First-principles data

FeB-type titanium monosilicide, at 2 GPa
functional: LDA (VWN)
calculated band gap: 0.00 eV
experimental value: TiSi (Pnma) at ambient pressure: band gap = 0 eV (metallic, no gap)

Al4Sb3Bi (P-4m2, tetragonal), in the Ga4Sb3Bi lattice
functional: SevenNet-0+D3(BJ) (machine-learned potential)
modulus of rigidity (Hill average): 16.33 GPa
VRH Young's modulus: 44.63 GPa
C11: 79.07 GPa
C12: 40.06 GPa
C13: 47.50 GPa
C33: 72.50 GPa

KLaSn2O6 (P4/mmm, tetragonal), +1.5% biaxial strain parallel to (110)
functional: DFT (PBEsol)
calculated band gap: 1.53 eV

Rb4NCl (C2/m), -3.6% biaxial strain in the (001) plane
functional: PET-OMat-S (machine-learned potential)
remark: doubtful: it relaxed to a cell whose proportions differ from the given one's by over 8%
E_strained − E_unstrained: 2.365 meV/atom
average in-plane stress (tensile positive): -0.254 GPa

Ge3Si3N8 (R-3m, rhombohedral)
functional: PBE+D3(BJ)
CBM effective mass: 0.37 m0

ZrPtGe2 (Pmn2_1, orthorhombic), sheared by +4.5% between the [010] and [100] axes
functional: PET-OMAD-S (machine-learned potential)
E_strained − E_unstrained: 7.578 meV/atom
shearing stress (τ): 3.128 GPa

Cd3TeO6 (P21/c), +2% biaxial strain in the (001) plane, other dimensions held
functional: HSE06@PBE
calculated band gap: 1.93 eV

AlCu (R-3m, rhombohedral), -3% biaxial strain parallel to (0001)
functional: EAM (force field)
cell volume per atom: 12.5 Å³ per atom
experimental value: unstrained AlCu (C2/m): volume = 14.03 Å³/atom (diffraction)